Calculated properties

## vacancy-ordered double perovskite cesium hexabromoplatinate, positive charge carriers (holes)
r2SCAN+SOC results
remark: The undoped crystal's own electrons and holes change the coefficient by 10 μV/K or more up to 10¹⁸ per cm³ at 900 K, and the second set's often at heavier doping and lower temperature too. Those values hang on the gap, and on giving electrons and holes the same relaxation time. r2SCAN usually makes a gap too narrow. HSE06 gives these bands a gap of 2.20 eV
Seebeck coefficient S at T = 900 K and doping concentration 1e+18 cm⁻³: 793 uV/K
Seebeck coefficient S at T = 900 K and doping concentration 1e+19 cm⁻³: 646 uV/K
Seebeck coefficient S at T = 900 K and doping concentration 1e+20 cm⁻³: 449 uV/K
Seebeck coefficient S at T = 900 K and doping concentration 1e+21 cm⁻³: 252 uV/K

## SnGe2O4 in #135, 300 K
DFT-r2SCAN results
lattice contribution to the thermal conductivity parallel to a: 7.6 W/m-K
lattice thermal conductivity along the b axis: 7.6 W/m-K
lattice thermal conductivity κ_l in the c direction: 12 W/m-K

## LaTa3O9 in #62, positive charge carriers (holes)
r2SCAN+SOC results
Seebeck coefficient S at T = 300 K and doping concentration 1e+18 cm⁻³: 604 uV/K
Seebeck coefficient S at T = 300 K and doping concentration 1e+19 cm⁻³: 407 uV/K
Seebeck coefficient S at T = 300 K and doping concentration 1e+20 cm⁻³: 222 uV/K
Seebeck coefficient S at T = 300 K and doping concentration 1e+21 cm⁻³: 91 uV/K

## Ti2GeO6 in #136, n-type carriers
r2SCAN+SOC results
max. power factor/τ (T = 300 K): 7.5 ×10¹⁰ W/(m K² s)
max. power factor/τ (T = 600 K): 21 ×10¹⁰ W/(m K² s)
max. power factor/τ (T = 900 K): 33 ×10¹⁰ W/(m K² s)

## YSc3O6 in P21/m
DFT-r2SCAN results
isotropic average of the static dielectric tensor: 18.9
average polar optical phonon (POP) energy: 81 meV
mean phonon frequency: 45 meV

## Sr4Te3Se in #13
r2SCAN+rVV10 results
vibrational free energy at 50 K: 18 meV atom⁻¹
vibrational free energy at 100 K: 11 meV atom⁻¹
vibrational free energy at 200 K: -18 meV atom⁻¹
vibrational free energy at 298 K: -58 meV atom⁻¹
vibrational free energy at 600 K: -226 meV atom⁻¹
vibrational free energy at 1000 K: -510 meV atom⁻¹

## CsFeS2 in #71
r2SCAN+rVV10 and HSE06 results
static relative permittivity: 7.6

## C6H6Br3N in #11
r2SCAN+rVV10 results
frequency of the highest phonon mode: 3242 cm^-1
maximum ω_LO(Γ): 3236 cm^-1
mean vibrational frequency: 1015 cm^-1
first-moment Debye temperature: 1947 K
maximum phonon gap: 1282 cm^-1
ZPVE: 188.8 meV atom⁻¹

## strontium cobalt tungstate in #12
r2SCAN+U results
calculated band gap: 2.50 eV

## SrMgAsF in #129
DFT-r2SCAN results
frequency of the highest phonon mode: 373 cm^-1
maximum ω_LO(Γ): 351 cm^-1
mean vibrational frequency: 190 cm^-1
first-moment Debye temperature: 365 K
maximum phonon gap: 14 cm^-1
ZPVE: 35.4 meV atom⁻¹

## Bi2SeS2 in Immm, electrons
r2SCAN+SOC results
remark: The undoped crystal's own electrons and holes change the coefficient by 10 μV/K or more up to 10¹⁹ per cm³ at 600 K and up to 10¹⁹ at 900 K, and the second set's often at heavier doping and lower temperature too. Those values hang on the gap, and on giving electrons and holes the same relaxation time. r2SCAN usually makes a gap too narrow. HSE06 gives these bands a gap of 0.41 eV
max. power factor/τ (T = 300 K): 9.4 ×10¹⁰ W/(m K² s)
max. power factor/τ (T = 600 K): 25 ×10¹⁰ W/(m K² s)
max. power factor/τ (T = 900 K): 45 ×10¹⁰ W/(m K² s)

## WMo3S8 in #187, positive charge carriers (holes)
r2SCAN+SOC results
remark: The undoped crystal's own electrons and holes change the coefficient by 10 μV/K or more up to 10¹⁸ per cm³ at 900 K, and the second set's often at heavier doping and lower temperature too. Those values hang on the gap, and on giving electrons and holes the same relaxation time. r2SCAN usually makes a gap too narrow
Seebeck coefficient S at T = 600 K and doping concentration 1e+18 cm⁻³: 539 uV/K
Seebeck coefficient S at T = 600 K and doping concentration 1e+19 cm⁻³: 342 uV/K
Seebeck coefficient S at T = 600 K and doping concentration 1e+20 cm⁻³: 160 uV/K
Seebeck coefficient S at T = 600 K and doping concentration 1e+21 cm⁻³: 59 uV/K

## ThB2O5 in C2/c, holes
HSE06+SOC results
Seebeck coefficient S at T = 900 K and doping concentration 1e+18 cm⁻³: 790 uV/K
Seebeck coefficient S at T = 900 K and doping concentration 1e+19 cm⁻³: 592 uV/K
Seebeck coefficient S at T = 900 K and doping concentration 1e+20 cm⁻³: 394 uV/K
Seebeck coefficient S at T = 900 K and doping concentration 1e+21 cm⁻³: 194 uV/K

## 4H-BaMnO3 in P63/mmc, at 300 K
r2SCAN+U results
lattice contribution to the thermal conductivity parallel to a: 6.6 W/m-K
lattice thermal conductivity along the b axis: 6.6 W/m-K
lattice thermal conductivity κ_l in the c direction: 7.1 W/m-K

## Ca2OsO6 in #136
DFT-r2SCAN results
one-dimensional rms displacement of Ca atoms at 0 K: 0.049 angstrom
one-dimensional rms displacement of Os atoms at 0 K: 0.028 angstrom
one-dimensional rms displacement of O atoms at 0 K: 0.061 angstrom

## Lu2MoO6 in #15, positive charge carriers (holes)
HSE06+SOC results
Seebeck coefficient S at T = 300 K and doping concentration 1e+18 cm⁻³: 656 uV/K
Seebeck coefficient S at T = 300 K and doping concentration 1e+19 cm⁻³: 457 uV/K
Seebeck coefficient S at T = 300 K and doping concentration 1e+20 cm⁻³: 256 uV/K
Seebeck coefficient S at T = 300 K and doping concentration 1e+21 cm⁻³: 38 uV/K

## spinel Co2MnS4
DFT-r2SCAN results
volume: 16.0 Å³/atom

## Ni2W(CN)8 in I4/mcm
DFT-r2SCAN results
ε_∞: 3.25
ε_ionic: 0.13
refractive index: 1.80
Δn: 0.078
sub-bandgap reflectance: 0.082
high-frequency polarizability α_∞: 38.2 Å³ per formula unit

## gallium tantalate in #109, positive charge carriers (holes)
HSE06+SOC results
max. power factor/τ (T = 300 K): 5.6 ×10¹⁰ W/(m K² s)
max. power factor/τ (T = 600 K): 15 ×10¹⁰ W/(m K² s)
max. power factor/τ (T = 900 K): 25 ×10¹⁰ W/(m K² s)

## kesterite CZTS, 300 K
DFT-r2SCAN results
lattice contribution to the thermal conductivity: 9.4 W/m-K
lattice thermal conductivity without isotope scattering: 9.5 W/m-K
phonon thermal conductivity κ_ph in grains of size 100 nm: 3.7 W/m-K
lattice component of thermal diffusivity: 4.9 mm²/s
volumetric heat capacity at constant volume: 1.91 MJ/(m³ K)
heat-capacity-weighted anharmonic phonon linewidth as a percentage of frequency: 2.1
expt.: thermal conductivity = 5.1 W/(m K) (single crystal, 295 K, 3-omega method)

## zinc diphosphide in #33
r2SCAN+SOC results
intrinsic S at 900 K: -88 uV/K

## Y3WO6(BO3) in #173, 300 K
DFT-r2SCAN results
wavenumber below which modes carry 50% of the heat in a polycrystal with 100 nm grains: 63 cm^-1
wavenumber below which modes carry 90% of the heat in a polycrystal with 100 nm grains: 254 cm^-1

## BaAg2SnTeSe3 in #1
r2SCAN+rVV10 and r2SCAN results
remark: signs depend on the cell's orientation
piezoelectric strain coefficient d21: 1.0 pC/N
piezoelectric strain coefficient d22: 5.2 pC/N
piezoelectric strain coefficient d23: -1.4 pC/N
piezoelectric strain coefficient d24: -3.8 pC/N
piezoelectric strain coefficient d25: -0.6 pC/N
piezoelectric strain coefficient d26: -7.0 pC/N

## strontium thiogallate in #70, 600 K
DFT-r2SCAN results
median free path ℓ of the phonons that carry heat: 34 nm
median group velocity of heat-carrying phonons: 2.5 km s⁻¹
median lifetime of heat-carrying phonons: 11 ps

## MnSeO3 in P21/c
r2SCAN+U and HSE06 results
ε_∞: 3.32
ε_ionic: 5.59
refractive index: 1.82
Δn: 0.058
sub-bandgap reflectance: 0.085
high-frequency polarizability α_∞: 7.54 Å³ per formula unit

## D019 ZrNi3 in #194
DFT-r2SCAN results
remark: without LO-TO splitting
ω_max(Γ): 263 cm^-1

## Nb2VC2 in #12
DFT-r2SCAN results
T_c (μ* = 0.10): 0.78 K
T_c (μ* = 0.16): 0.00 K

## sinoite (disilicon dinitride oxide), n-type carriers
HSE06+SOC results
Seebeck coefficient S at T = 300 K and doping concentration 1e+18 cm⁻³: -394 uV/K
Seebeck coefficient S at T = 300 K and doping concentration 1e+19 cm⁻³: -204 uV/K
Seebeck coefficient S at T = 300 K and doping concentration 1e+20 cm⁻³: -64 uV/K

## NaZnPO4 in P21/c
DFT-r2SCAN results
frequency of the highest phonon mode: 1161 cm^-1
maximum ω_LO(Γ): 1161 cm^-1
mean vibrational frequency: 436 cm^-1
first-moment Debye temperature: 836 K
maximum phonon gap: 293 cm^-1
ZPVE: 81.0 meV atom⁻¹

## double perovskite LiLa2NbO6
DFT-r2SCAN results
remark: without LO-TO splitting
ω_max(Γ): 717 cm^-1

## CaNbF6 in P-1
r2SCAN and HSE06 results
ω_LO,max: 656 cm^-1

## K2Sc2NpS6 in C2/m
r2SCAN+rVV10 results
constant-volume specific heat capacity at 298 K: 0.423 J g⁻¹ K⁻¹